Simulation summary

In experiments on NaCl (Fm-3m), the volume is 22.19 Å³/atom (diffraction). Within PET-MAD-S 1.6+D3(BJ) (machine-learned potential), NaCl is found to have a volume of 21.4 Å³/atom. Within PBEsol, ordered SnZr0.5Ti0.5O3 (R3m) is found to have a static permittivity of 46.2.